Calculated properties

## 1T-platinum disulphide [P-3m1], in the unit cell of PtSe2
PBE+D3(BJ) results
remark: without LO-TO splitting
highest optical phonon frequency at Γ: 303 1/cm
observed: PtS2 (P-3m1): highest zone-centre phonon = 343 cm⁻¹ (film, Raman)